Relaxed structures from a DFT study of interstitial Si in BN (F-43m)

They can include metastable forms and reference structures, such as a clean host or a free molecule. Learned potentials proposed many of the starting structures, and made any amorphous part.

A periodic cell (B140N140Si, charge +2), relaxed in r2SCAN:
281
Lattice="0 -10.829 -7.2194 10.829 7.2194 0 7.2194 0 10.829" pbc="T T T"
N 0.901 -9.922 -6.316
N 2.705 -8.12 -6.318
N 9.926 -4.51 -6.317
B 3.606 -9.023 -5.414
B 1.798 -7.229 -5.425
B 5.417 -7.226 -5.42
B 7.229 -5.417 -5.42
B 9.029 -3.607 -5.417
B 10.825 -1.804 -5.415
N 2.705 -9.921 -4.508
N 0.9 -8.123 -4.514
N 4.511 -8.12 -4.513
N 2.704 -6.325 -4.522
N 6.328 -6.328 -4.517
N 4.551 -4.548 -4.549
N 8.131 -4.516 -4.517
N 6.355 -2.709 -4.544
N 9.927 -2.707 -4.513
B 1.802 -9.024 -3.608
B 3.608 -7.228 -3.612
B 7.227 -7.226 -3.61
B 1.77 -5.469 -3.644
B 5.453 -5.447 -3.609
B 9.029 -5.416 -3.606
B 3.838 -3.654 -3.649
B 7.248 -3.618 -3.618
B 10.828 -3.607 -3.605
B 9.029 -1.807 -3.612
B 10.818 -0.013 -3.616
N 4.708 -2.786 -2.785
N 2.707 -8.119 -2.707
N 6.314 -8.12 -2.709
N 4.512 -6.312 -2.707
N 8.13 -6.324 -2.707
N 2.676 -4.548 -2.741
N 6.355 -4.543 -2.708
N 9.928 -4.511 -2.705
N 8.128 -2.711 -2.709
N 11.731 -2.705 -2.706
N 6.335 -0.897 -2.714
N 9.925 -0.906 -2.708
N 8.123 0.902 -2.71
N 11.722 0.893 -2.71
Si 3.477 -1.937 -1.938
B 3.607 -9.025 -1.804
B 5.419 -7.224 -1.8
B 3.642 -5.437 -1.772
B 7.244 -5.432 -1.8
B 10.831 -5.412 -1.804
B 5.506 -3.65 -1.791
B 9.032 -3.612 -1.802
B 12.633 -3.609 -1.804
B 7.237 -1.806 -1.804
B 10.83 -1.808 -1.804
B 5.425 0.009 -1.814
B 9.022 -0.006 -1.806
B 12.631 -0.009 -1.805
B 7.221 1.807 -1.809
B 10.806 1.781 -1.809
B 1.763 -3.651 -1.578
N 4.508 -8.117 -0.903
N 8.118 -8.112 -0.907
N 2.707 -6.312 -0.901
N 6.318 -6.317 -0.901
N 9.93 -6.316 -0.903
N 4.516 -4.506 -0.898
N 8.13 -4.516 -0.899
N 11.733 -4.511 -0.903
N 6.336 -2.714 -0.895
N 9.93 -2.708 -0.901
N 13.537 -2.706 -0.903
N 0.909 -0.897 -0.9
N 4.518 -0.896 -0.898
N 8.124 -0.905 -0.902
N 11.732 -0.902 -0.902
N 6.318 0.903 -0.908
N 9.921 0.896 -0.902
N 8.124 2.707 -0.904
N 11.696 2.671 -0.865
N 9.932 4.513 -0.903
N 2.629 -2.785 -0.707
B 5.406 -9.015 0.001
B 3.613 -7.225 0.007
B 7.218 -7.214 0.001
B 5.425 -5.423 0.013
B 9.03 -5.415 0.001
B 12.635 -5.412 -0.002
B 7.235 -3.616 0.01
B 10.832 -3.611 0
B 14.436 -3.608 -0.001
B 5.424 -1.812 0.009
B 9.028 -1.809 0
B 12.635 -1.807 0
B 3.602 0.01 0.008
B 7.219 -0.003 -0.002
B 10.827 -0.009 0.003
B 5.413 1.805 -0.004
B 9.018 1.8 0.001
B 12.634 1.773 0.038
B 7.218 3.609 -0.004
B 10.797 3.611 0.037
B 9.019 5.421 0.003
B 3.622 -3.649 0.091
B 1.765 -1.79 0.09
N 6.307 -8.111 0.902
N 4.511 -6.318 0.906
N 8.122 -6.317 0.902
N 11.734 -6.314 0.901
N 2.705 -4.543 0.94
N 6.32 -4.514 0.905
N 9.929 -4.512 0.904
N 13.539 -4.511 0.902
N 4.518 -2.713 0.919
N 8.127 -2.709 0.906
N 11.733 -2.707 0.903
N 15.342 -2.706 0.901
N 2.7 -0.894 0.92
N 6.317 -0.906 0.902
N 9.927 -0.905 0.903
N 13.537 -0.903 0.903
N 4.508 0.904 0.901
N 8.119 0.899 0.901
N 11.729 0.891 0.913
N 6.316 2.705 0.898
N 9.917 2.703 0.912
N 8.124 4.511 0.898
N 11.7 4.512 0.939
B 7.201 -9 1.805
B 5.412 -7.217 1.807
B 9.023 -7.215 1.802
B 7.22 -5.419 1.804
B 10.831 -5.414 1.801
B 5.421 -3.616 1.817
B 9.027 -3.613 1.804
B 12.636 -3.609 1.801
B 16.239 -3.601 1.807
B 3.608 -1.803 1.82
B 7.222 -1.808 1.805
B 10.831 -1.807 1.802
B 14.44 -1.804 1.804
B 1.799 0.011 1.819
B 5.411 -0.001 1.803
B 9.024 -0.002 1.802
B 12.636 -0.009 1.813
B 7.216 1.802 1.801
B 10.826 1.801 1.814
B 14.44 1.787 1.828
B 9.017 3.61 1.811
B 12.626 3.603 1.833
B 10.812 5.42 1.828
N 6.317 -9.922 2.705
N 8.117 -8.115 2.706
N 6.315 -6.317 2.706
N 9.927 -6.319 2.703
N 4.512 -4.516 2.712
N 8.121 -4.515 2.705
N 11.733 -4.511 2.707
N 15.346 -4.512 2.702
N 6.316 -2.709 2.707
N 9.928 -2.708 2.709
N 13.539 -2.707 2.706
N 4.509 -0.901 2.708
N 8.122 -0.903 2.707
N 11.732 -0.907 2.71
N 15.341 -0.903 2.706
N 6.313 0.902 2.704
N 9.925 0.9 2.709
N 13.537 0.893 2.717
N 8.119 2.705 2.703
N 11.728 2.703 2.715
N 9.92 4.513 2.713
N 13.533 4.512 2.712
N 11.728 6.322 2.714
B 9.018 -9.011 3.615
B 7.215 -7.22 3.605
B 10.828 -7.222 3.602
B 5.411 -5.419 3.608
B 9.02 -5.426 3.596
B 12.638 -5.417 3.6
B 7.21 -3.616 3.598
B 10.83 -3.612 3.6
B 14.448 -3.608 3.6
B 18.04 -3.596 3.62
B 5.408 -1.805 3.606
B 9.023 -1.806 3.6
B 12.643 -1.802 3.603
B 16.246 -1.802 3.606
B 3.606 0.002 3.612
B 7.215 0.002 3.602
B 10.836 0.004 3.603
B 14.442 -0.003 3.611
B 5.412 1.804 3.608
B 9.025 1.813 3.601
B 12.636 1.803 3.614
B 10.827 3.615 3.613
B 14.437 3.608 3.612
B 12.631 5.418 3.616
N 8.118 -6.322 4.505
N 11.733 -6.323 4.503
N 6.312 -4.516 4.506
N 9.925 -4.522 4.502
N 13.549 -4.515 4.499
N 4.508 -2.707 4.509
N 8.113 -2.71 4.502
N 11.733 -2.708 4.516
N 15.352 -2.707 4.501
N 6.309 -0.901 4.505
N 9.927 -0.902 4.516
N 13.54 -0.904 4.51
N 17.146 -0.903 4.509
N 4.51 0.905 4.511
N 8.118 0.913 4.5
N 11.734 0.903 4.51
N 15.341 0.9 4.511
N 9.928 2.715 4.504
N 13.537 2.708 4.512
N 11.732 4.515 4.512
N 13.536 6.319 4.513
B 7.202 -5.432 5.396
B 10.826 -5.438 5.39
B 5.402 -3.614 5.402
B 8.991 -3.644 5.358
B 12.673 -3.609 5.382
B 7.196 -1.808 5.389
B 10.862 -1.773 5.392
B 14.463 -1.804 5.395
B 5.406 0.004 5.411
B 9.026 0.039 5.381
B 12.648 0.01 5.405
B 16.243 -0.004 5.409
B 7.216 1.815 5.41
B 10.835 1.829 5.396
B 14.44 1.806 5.409
B 9.03 3.614 5.411
B 12.636 3.616 5.413
B 14.436 5.416 5.414
N 8.104 -4.529 6.298
N 6.308 -2.709 6.305
N 9.893 -2.739 6.279
N 8.086 -0.863 6.28
N 11.736 -0.899 6.322
N 15.347 -0.903 6.312
N 6.305 0.915 6.313
N 9.927 0.941 6.285
N 13.54 0.905 6.314
N 17.141 0.897 6.312
N 11.736 2.716 6.312
N 15.34 2.707 6.313
N 13.539 4.515 6.316
N 15.342 6.319 6.317
B 7.164 -3.643 7.184
B 12.726 -1.793 7.179
B 8.984 -1.575 7.175
B 7.187 0.04 7.219
B 14.452 0.007 7.212
B 10.844 0.092 7.178
B 9.017 1.834 7.21
B 12.645 1.821 7.212
B 16.233 1.796 7.212
B 10.833 3.618 7.215
B 14.439 3.612 7.215
B 16.235 5.416 7.215
B 9.537 -3.094 7.731
N 9.85 -0.705 8.043
N 8.085 -2.739 8.089
N 6.322 -0.9 8.12
N 8.091 0.941 8.119
N 11.74 0.921 8.114
N 9.926 2.714 8.117
N 13.541 2.712 8.118
N 17.137 2.699 8.118
N 15.344 4.514 8.119
B 8.985 0.092 9.035
B 10.831 1.822 9.021
B 12.636 3.613 9.019
B 16.235 3.609 9.021
B 14.438 5.416 9.021
B 7.198 -1.772 9.055
N 9.921 0.921 9.931
N 11.733 2.709 9.923
N 13.538 4.512 9.923

A periodic cell (B64N64Si, charge -2), relaxed in r2SCAN with forces of up to 0.43 eV/Å left:
129
Lattice="-7.2194 0 7.2194 0 7.2194 7.2194 -7.2194 7.2194 0" pbc="T T T"
B -1.799 3.585 1.79
B -7.23 8.988 1.81
N -2.698 2.688 2.683
N -4.519 4.509 2.682
N -6.335 6.334 2.703
N -8.08 8.129 2.734
B -3.598 3.602 3.584
B -5.434 5.418 3.588
B -7.239 7.237 3.6
B -3.62 7.213 3.597
B -8.994 8.989 3.578
B -5.431 9.006 3.613
B -7.215 10.813 3.602
B -7.221 3.579 3.671
B -9.077 5.385 3.697
B -10.834 7.217 3.654
N -4.494 2.717 4.496
N -6.304 4.511 4.52
N -2.698 4.511 4.476
N -8.13 6.311 4.535
N -4.523 6.306 4.488
N -9.917 8.132 4.521
N -6.317 8.109 4.522
N -8.119 9.921 4.501
B -5.369 0.013 5.373
B -7.202 1.842 5.372
B -5.386 3.628 5.412
B -1.779 3.629 5.387
B -7.22 5.412 5.418
B -3.584 5.428 5.382
B -9.024 7.221 5.418
B -5.418 7.21 5.408
B -10.8 9.045 5.409
B -7.219 9.016 5.405
B -3.616 9.004 5.413
B -5.422 10.816 5.41
N -2.688 6.385 6.158
N -8.036 11.743 6.171
N -6.291 2.728 6.298
N -8.123 4.499 6.318
N -4.484 4.522 6.319
N -9.93 6.312 6.321
N -6.316 6.307 6.317
N -11.702 8.142 6.299
N -8.123 8.122 6.32
N -4.52 8.101 6.3
N -6.321 9.907 6.3
N -9.91 9.952 6.321
B -1.514 5.69 6.887
B -7.055 0.189 7.04
B -7.212 3.596 7.216
B -9.025 5.405 7.215
B -5.403 5.406 7.223
B -10.828 7.225 7.213
B -7.217 7.217 7.215
B -3.58 7.177 7.189
B -12.606 9.047 7.216
B -9.027 9.037 7.22
B -5.412 9.008 7.204
B -1.79 8.986 7.208
B -7.235 10.837 7.174
B -3.611 10.808 7.214
B -10.853 10.804 7.264
N -7.887 13.832 7.75
N -8.118 2.687 8.109
N -9.928 4.501 8.111
N -6.315 4.498 8.119
N -11.737 6.315 8.106
N -8.121 6.311 8.114
N -4.52 6.292 8.121
N -9.93 8.121 8.12
N -6.316 8.119 8.113
N -2.721 8.072 8.076
N -13.473 8.181 8.085
N -11.754 9.897 8.123
N -8.138 9.934 8.121
N -4.505 9.904 8.109
N -6.292 11.689 8.051
B -9.242 12.516 8.2
N -10.174 11.486 8.365
B -2.002 6.813 8.783
Si -7.528 12.639 8.883
B -10.836 5.41 9.008
B -7.212 5.406 9.015
B -12.652 7.223 9.005
B -9.022 7.22 9.015
B -5.403 7.21 9.012
B -10.848 9.003 9.039
B -7.221 9.034 9.012
B -3.582 8.978 8.998
B -12.649 10.808 9.044
B -5.415 10.819 8.995
B -9.081 10.756 9.109
B -10.9 12.599 9.111
N -8.116 4.501 9.907
N -9.929 6.315 9.907
N -6.309 6.314 9.911
N -11.747 8.103 9.921
N -8.119 8.127 9.91
N -4.501 8.115 9.916
N -13.541 9.913 9.925
N -6.314 9.929 9.918
N -9.954 9.851 9.987
N -11.799 11.704 9.992
N -8.175 11.609 10.125
N -10.02 13.504 10.082
B -9.012 5.415 10.803
B -7.2 7.231 10.796
B -9.032 9.009 10.84
B -5.395 9.028 10.803
B -12.64 12.623 10.842
B -10.859 10.798 10.865
N -8.095 6.334 11.67
N -9.931 8.129 11.698
N -6.291 8.14 11.694
N -11.749 9.9 11.745
N -8.114 9.909 11.743
N -13.517 11.726 11.703
N -11.733 13.538 11.739
N -9.961 11.697 11.786
B -7.166 5.426 12.56
B -9.008 7.261 12.558
B -9.034 10.803 12.65
B -10.843 12.621 12.646
N -8.081 8.209 13.428
N -13.451 13.574 13.442
N -9.931 9.902 13.54
N -11.734 11.719 13.531
B -12.628 12.641 14.402

A periodic cell (B64N64Si, charge -1, net moment 1 μB), relaxed in r2SCAN with forces of up to 0.61 eV/Å left:
129
Lattice="-7.2194 0 7.2194 0 7.2194 7.2194 -7.2194 7.2194 0" pbc="T T T"
B -1.808 1.844 0.166
B -7.16 7.197 0.165
B -3.602 1.815 1.839
B -5.388 3.616 1.797
B -7.19 5.402 1.839
B -9.007 7.217 1.852
N -2.69 2.727 2.725
N -4.487 4.519 2.701
N -6.278 6.315 2.725
N -8.094 8.13 2.726
B -5.363 1.805 3.592
B -7.2 3.641 3.592
B -3.587 3.631 3.621
B -9.004 5.415 3.612
B -5.375 5.418 3.621
B -10.81 7.22 3.612
B -7.186 7.222 3.619
B -9.002 9.038 3.618
N -4.489 2.715 4.511
N -6.29 4.515 4.511
N -2.677 4.538 4.509
N -8.097 6.319 4.511
N -4.467 6.328 4.509
N -9.905 8.128 4.511
N -6.284 8.128 4.51
N -8.097 9.94 4.51
B -9.02 3.637 5.398
B -5.405 3.6 5.423
B -1.782 3.634 5.41
B -10.81 5.414 5.404
B -7.191 5.415 5.413
B -3.571 5.434 5.445
B -12.587 7.204 5.398
B -9.001 7.224 5.411
B -5.371 7.223 5.41
B -10.81 9.033 5.413
B -7.19 9.034 5.407
B -1.798 7.215 6.135
N -6.31 2.695 6.325
N -8.101 4.513 6.307
N -4.496 4.509 6.312
N -9.905 6.319 6.305
N -6.285 6.319 6.305
N -11.711 8.123 6.307
N -8.095 8.129 6.304
N -4.469 8.116 6.306
N -9.905 9.939 6.305
N -6.287 9.938 6.3
N -8.108 11.755 6.306
N -2.777 6.227 6.515
B -10.804 3.605 7.206
B -7.201 3.607 7.224
B -12.619 5.421 7.207
B -9 5.413 7.206
B -5.391 5.414 7.218
B -10.811 7.224 7.207
B -7.186 7.224 7.202
B -12.618 9.023 7.224
B -9.001 9.038 7.202
B -5.375 9.032 7.199
B -10.811 10.833 7.218
B -7.193 10.849 7.199
B -3.623 7.215 7.278
B -9.009 12.601 7.278
N -9.906 4.511 8.105
N -6.294 4.508 8.106
N -11.713 6.318 8.105
N -8.094 6.315 8.091
N -4.514 6.318 8.147
N -9.909 8.13 8.092
N -6.276 8.132 8.088
N -11.717 9.93 8.105
N -8.092 9.948 8.089
N -4.485 9.934 8.117
N -9.906 11.71 8.147
N -6.291 11.739 8.117
N -8.104 2.758 8.184
N -13.467 8.12 8.185
N -2.729 8.137 8.212
N -8.087 13.495 8.211
B -9 3.629 9.038
B -10.809 5.415 8.999
B -7.187 5.409 8.996
B -12.595 7.225 9.038
B -8.995 7.228 8.978
B -5.387 7.219 9.009
B -10.816 9.037 8.996
B -7.183 9.04 8.974
B -12.613 10.83 9.018
B -9.005 10.837 9.01
B -10.814 12.629 9.033
B -14.405 9.039 9.053
N -8.079 8.145 9.815
N -8.1 4.499 9.892
N -9.911 6.312 9.87
N -6.26 6.307 9.857
N -11.725 8.124 9.892
N -4.485 8.13 9.921
N -13.507 9.937 9.935
N -6.29 9.934 9.914
N -9.917 9.964 9.857
N -11.714 11.73 9.921
N -8.095 11.739 9.921
N -9.911 13.533 9.942
B -7.165 7.197 10.726
B -9.027 9.059 10.726
B -8.991 5.397 10.759
B -10.827 7.233 10.759
B -12.601 9.029 10.823
B -14.415 10.843 10.824
B -10.81 10.831 10.81
B -12.613 12.634 10.811
N -8.025 6.237 11.49
N -9.987 8.199 11.489
N -6.183 8.056 11.641
N -8.168 10.041 11.642
N -11.702 9.932 11.722
N -13.512 11.741 11.722
N -9.921 11.743 11.726
N -11.7 13.523 11.726
B -8.732 7.492 11.959
B -7.235 5.458 12.597
Si -7.449 8.774 12.551
B -10.766 8.989 12.598
B -12.607 10.836 12.615
N -9.881 9.909 13.533
N -11.709 11.735 13.525
N -13.535 13.562 13.533
N -8.094 8.129 14.02

A periodic cell (B64N64Si, charge +3, net moment 1 μB), relaxed in r2SCAN with forces of up to 0.53 eV/Å left:
129
Lattice="-7.2194 0 7.2194 0 7.2194 7.2194 -7.2194 7.2194 0" pbc="T T T"
B -1.824 1.822 0.077
B -7.183 7.181 0.077
B -3.586 1.811 1.815
B -5.386 3.619 1.803
B -1.793 3.606 1.812
B -7.194 5.419 1.816
B -3.61 5.395 1.792
B -9.003 7.221 1.828
B -7.201 9.024 1.825
N -2.687 2.709 2.713
N -4.496 4.509 2.709
N -6.296 6.319 2.713
N -8.101 8.123 2.715
B -5.325 1.82 3.578
B -3.589 3.606 3.609
B -7.185 3.68 3.578
B -1.824 5.349 3.576
B -9.004 5.433 3.616
B -5.399 5.416 3.609
B -10.792 7.219 3.616
B -7.2 7.223 3.619
B -3.655 7.181 3.576
B -9.002 9.025 3.619
B -5.404 9.023 3.618
B -7.202 10.82 3.618
N -4.485 2.71 4.514
N -6.294 4.52 4.514
N -2.692 4.508 4.514
N -8.102 6.32 4.518
N -4.497 6.313 4.514
N -9.904 8.123 4.517
N -6.295 8.124 4.518
N -8.1 9.929 4.518
B -5.37 3.635 5.416
B -9.043 3.681 5.438
B -10.805 5.418 5.427
B -7.2 5.429 5.42
B -3.605 5.4 5.415
B -12.543 7.18 5.439
B -9.002 7.223 5.421
B -5.403 7.223 5.418
B -10.795 9.024 5.42
B -7.201 9.023 5.42
B -9.002 10.821 5.418
B -5.394 10.829 5.434
B -3.624 9.067 5.463
B -7.158 12.6 5.463
B -1.833 7.171 5.639
N -8.104 4.52 6.325
N -4.488 4.516 6.318
N -9.906 6.318 6.323
N -6.295 6.322 6.323
N -11.703 8.12 6.325
N -8.1 8.124 6.324
N -4.488 8.126 6.321
N -9.903 9.929 6.323
N -6.297 9.928 6.322
N -8.099 11.735 6.321
N -6.261 2.745 6.358
N -2.717 6.287 6.354
B -10.819 3.619 7.236
B -12.605 5.405 7.236
B -9.012 5.416 7.222
B -5.397 5.418 7.223
B -10.808 7.212 7.223
B -7.202 7.221 7.217
B -12.59 9.019 7.249
B -9.003 9.022 7.217
B -5.396 9.037 7.226
B -10.806 10.827 7.223
B -7.188 10.829 7.227
B -7.205 3.635 7.25
B -3.612 7.226 7.253
B -8.997 12.612 7.253
N -8.104 2.712 8.133
N -9.91 4.509 8.124
N -6.299 4.516 8.13
N -11.715 6.315 8.124
N -8.105 6.312 8.121
N -4.493 6.318 8.126
N -13.513 8.12 8.134
N -9.912 8.12 8.122
N -6.298 8.125 8.131
N -2.702 8.125 8.145
N -11.709 9.924 8.128
N -8.1 9.926 8.131
N -4.492 9.93 8.127
N -9.906 11.732 8.125
N -6.295 11.732 8.127
N -8.099 13.522 8.146
B -7.204 5.399 9.015
B -12.618 7.213 9.032
B -9.044 7.18 8.964
B -5.367 7.226 9.008
B -10.825 9.021 9.015
B -7.16 9.064 8.999
B -12.617 10.826 9.033
B -8.999 10.858 9.008
B -10.806 12.638 9.034
N -8.104 4.508 9.925
N -9.926 6.298 9.912
N -6.262 6.285 9.9
N -11.716 8.12 9.926
N -8.13 8.094 9.91
N -4.473 8.124 9.916
N -13.515 9.928 9.934
N -6.295 9.93 9.935
N -9.938 9.961 9.9
N -11.713 11.732 9.931
N -8.1 11.751 9.917
N -9.905 13.539 9.932
B -6.978 7.166 10.789
B -9.058 9.248 10.789
B -10.833 10.859 10.841
B -12.585 12.611 10.843
B -8.578 7.647 11.257
N -8.127 6.297 11.708
N -9.927 8.097 11.709
N -6.175 8.056 11.673
N -11.707 9.927 11.738
N -8.167 10.049 11.674
N -13.517 11.736 11.739
N -9.921 11.751 11.738
N -11.692 13.522 11.739
Si -7.236 8.989 12.603
N -9.903 9.929 13.544
N -11.711 11.733 13.544
N -13.514 13.54 13.544
N -8.165 8.059 13.661

A periodic cell (B140N140Si, charge +4), relaxed in r2SCAN:
281
Lattice="0 -10.829 -7.2194 10.829 7.2194 0 7.2194 0 10.829" pbc="T T T"
N 0.896 -9.926 -6.312
N 2.702 -8.124 -6.314
N 9.919 -4.507 -6.31
B 3.608 -9.021 -5.399
B 1.793 -7.249 -5.425
B 5.417 -7.225 -5.41
B 7.222 -5.413 -5.409
B 9.018 -3.605 -5.408
B 10.817 -1.81 -5.411
N 2.705 -9.926 -4.506
N 0.897 -8.128 -4.511
N 4.514 -8.123 -4.502
N 2.709 -6.339 -4.515
N 6.32 -6.324 -4.508
N 4.531 -4.536 -4.532
N 8.121 -4.512 -4.509
N 6.335 -2.706 -4.527
N 9.921 -2.707 -4.509
B 1.801 -9.036 -3.603
B 3.621 -7.251 -3.598
B 7.228 -7.225 -3.604
B 1.798 -5.579 -3.614
B 5.447 -5.44 -3.603
B 9.025 -5.414 -3.601
B 3.758 -3.65 -3.648
B 7.24 -3.614 -3.609
B 10.824 -3.609 -3.602
B 9.023 -1.808 -3.61
B 10.812 -0.029 -3.617
N 4.591 -2.772 -2.77
N 2.709 -8.13 -2.702
N 6.321 -8.126 -2.703
N 4.514 -6.321 -2.701
N 8.128 -6.323 -2.703
N 2.675 -4.49 -2.738
N 6.337 -4.532 -2.703
N 9.926 -4.511 -2.703
N 8.122 -2.708 -2.706
N 11.729 -2.708 -2.704
N 6.322 -0.898 -2.712
N 9.922 -0.904 -2.709
N 8.119 0.905 -2.713
N 11.724 0.882 -2.703
B 3.613 -9.037 -1.798
B 5.433 -7.24 -1.79
B 7.243 -5.432 -1.796
B 10.831 -5.412 -1.803
B 5.48 -3.658 -1.787
B 9.031 -3.612 -1.801
B 12.633 -3.612 -1.802
Si 3.626 -1.788 -1.788
B 7.235 -1.806 -1.805
B 10.828 -1.811 -1.803
B 5.46 0.048 -1.81
B 9.019 -0.004 -1.809
B 12.639 -0.032 -1.792
B 7.223 1.82 -1.807
B 10.806 1.785 -1.798
B 3.676 -5.493 -1.738
B 1.765 -3.648 -1.657
N 4.515 -8.127 -0.898
N 8.125 -8.122 -0.902
N 2.709 -6.319 -0.902
N 6.324 -6.325 -0.897
N 9.931 -6.318 -0.901
N 4.513 -4.523 -0.901
N 8.128 -4.517 -0.898
N 11.733 -4.511 -0.901
N 6.325 -2.713 -0.898
N 9.928 -2.706 -0.902
N 13.538 -2.709 -0.9
N 0.892 -0.901 -0.901
N 8.122 -0.902 -0.904
N 11.733 -0.904 -0.901
N 6.333 0.921 -0.902
N 9.921 0.902 -0.907
N 8.121 2.718 -0.901
N 11.707 2.686 -0.884
N 9.924 4.519 -0.901
N 2.642 -2.771 -0.823
N 4.587 -0.828 -0.828
B 5.413 -9.025 0.006
B 3.622 -7.238 0.015
B 7.226 -7.225 0.005
B 5.437 -5.438 0.02
B 9.033 -5.419 0.001
B 12.632 -5.411 -0.001
B 7.238 -3.621 0.008
B 10.832 -3.611 -0.002
B 14.433 -3.609 0.003
B 5.463 -1.81 0.045
B 9.03 -1.806 -0.003
B 12.637 -1.811 0.001
B 3.605 0.046 0.048
B 7.232 0.005 0.002
B 10.829 -0.005 0
B 5.417 1.818 0.005
B 9.018 1.81 0.003
B 12.637 1.782 0.03
B 7.213 3.616 0.005
B 10.803 3.616 0.032
B 9.004 5.429 0.018
B 3.627 -3.656 0.063
B 1.757 -1.786 0.066
N 6.315 -8.122 0.905
N 4.515 -6.323 0.906
N 8.125 -6.323 0.903
N 11.732 -6.316 0.903
N 2.708 -4.528 0.921
N 6.322 -4.519 0.904
N 9.931 -4.514 0.902
N 13.535 -4.51 0.904
N 4.517 -2.712 0.908
N 8.128 -2.71 0.903
N 11.734 -2.706 0.901
N 15.34 -2.707 0.905
N 2.703 -0.898 0.91
N 6.335 -0.902 0.918
N 9.929 -0.9 0.899
N 13.539 -0.904 0.902
N 4.513 0.918 0.921
N 8.125 0.906 0.902
N 11.732 0.899 0.903
N 6.317 2.711 0.907
N 9.92 2.711 0.906
N 8.117 4.517 0.906
N 11.712 4.517 0.923
B 7.204 -9.01 1.81
B 5.414 -7.227 1.807
B 9.024 -7.221 1.802
B 7.223 -5.427 1.8
B 10.831 -5.416 1.799
B 5.424 -3.622 1.812
B 9.031 -3.614 1.793
B 12.635 -3.607 1.799
B 16.224 -3.595 1.817
B 3.609 -1.805 1.82
B 7.234 -1.807 1.808
B 10.836 -1.801 1.792
B 14.439 -1.805 1.805
B 1.794 0.008 1.823
B 5.421 0.003 1.818
B 9.031 0.005 1.798
B 12.64 -0.001 1.804
B 7.222 1.807 1.808
B 10.831 1.81 1.807
B 14.444 1.789 1.819
B 9.018 3.616 1.814
B 12.63 3.61 1.824
B 10.812 5.423 1.828
N 6.311 -9.923 2.71
N 8.118 -8.122 2.71
N 6.317 -6.322 2.706
N 9.925 -6.321 2.706
N 4.515 -4.516 2.707
N 8.123 -4.518 2.701
N 11.733 -4.511 2.706
N 15.336 -4.508 2.711
N 6.32 -2.712 2.705
N 9.932 -2.706 2.7
N 13.536 -2.705 2.707
N 4.513 -0.904 2.707
N 8.132 -0.901 2.706
N 11.736 -0.899 2.702
N 15.34 -0.903 2.707
N 6.321 0.902 2.711
N 9.931 0.906 2.703
N 13.539 0.9 2.707
N 8.123 2.708 2.709
N 11.732 2.711 2.707
N 9.92 4.516 2.714
N 13.536 4.513 2.707
N 11.726 6.321 2.713
B 9.012 -9.017 3.619
B 7.207 -7.233 3.599
B 10.826 -7.224 3.606
B 5.404 -5.427 3.596
B 9.017 -5.432 3.58
B 12.634 -5.415 3.605
B 7.209 -3.622 3.58
B 10.842 -3.605 3.578
B 14.438 -3.604 3.609
B 18.025 -3.59 3.632
B 5.411 -1.808 3.605
B 9.036 -1.794 3.579
B 12.649 -1.793 3.591
B 16.236 -1.803 3.61
B 3.609 -0.003 3.615
B 7.225 0.003 3.604
B 10.844 0.018 3.589
B 14.441 0 3.602
B 5.42 1.798 3.617
B 9.03 1.813 3.604
B 12.639 1.812 3.604
B 10.83 3.618 3.611
B 14.436 3.609 3.608
B 12.631 5.418 3.615
N 8.117 -6.318 4.514
N 11.727 -6.321 4.513
N 6.318 -4.517 4.511
N 9.93 -4.52 4.492
N 13.537 -4.512 4.51
N 4.511 -2.709 4.507
N 8.119 -2.706 4.49
N 11.732 -2.705 4.51
N 15.341 -2.705 4.51
N 6.318 -0.907 4.508
N 9.933 -0.901 4.509
N 13.54 -0.899 4.506
N 17.141 -0.904 4.512
N 4.514 0.898 4.515
N 8.126 0.906 4.506
N 11.737 0.909 4.504
N 15.34 0.902 4.507
N 9.931 2.713 4.505
N 13.537 2.71 4.506
N 11.732 4.516 4.511
N 13.537 6.318 4.513
B 7.154 -5.48 5.349
B 9.02 -3.617 5.25
B 10.896 -1.739 5.337
B 10.836 -5.437 5.396
B 5.385 -3.617 5.398
B 12.664 -3.606 5.392
B 7.2 -1.798 5.392
B 14.453 -1.8 5.399
B 5.41 0 5.414
B 9.031 0.032 5.389
B 12.653 0.022 5.391
B 16.23 -0.011 5.402
B 7.225 1.807 5.416
B 10.838 1.828 5.397
B 14.434 1.808 5.403
B 9.033 3.611 5.415
B 12.635 3.618 5.41
B 14.432 5.416 5.413
N 8.143 -4.491 6.338
N 6.296 -2.703 6.309
N 9.896 -2.739 6.339
N 8.102 -0.883 6.293
N 11.733 -0.901 6.306
N 15.341 -0.9 6.313
N 6.314 0.903 6.317
N 9.931 0.923 6.297
N 13.537 0.907 6.31
N 17.145 0.903 6.312
N 11.736 2.713 6.312
N 15.335 2.708 6.311
N 13.536 4.516 6.315
N 15.34 6.319 6.318
B 7.055 -3.614 7.212
B 9.011 -3.623 7.206
B 12.697 -1.788 7.173
B 8.986 -1.657 7.18
B 7.197 0.03 7.223
B 14.446 0.009 7.207
B 10.847 0.066 7.171
B 9.025 1.825 7.215
B 12.642 1.823 7.208
B 16.215 1.795 7.207
B 10.833 3.616 7.216
B 14.427 3.616 7.215
B 16.211 5.427 7.224
N 8.143 -2.738 8.089
N 6.315 -0.902 8.124
N 9.863 -0.823 8.057
N 8.106 0.921 8.123
N 11.736 0.91 8.117
N 9.928 2.708 8.121
N 13.537 2.713 8.12
N 17.124 2.704 8.123
N 15.333 4.517 8.123
B 8.978 0.063 9.041
B 10.829 1.82 9.024
B 12.631 3.615 9.023
B 16.213 3.622 9.035
B 14.426 5.421 9.028
B 7.141 -1.737 9.09
N 9.922 0.908 9.931
N 11.73 2.708 9.928
N 13.532 4.515 9.929
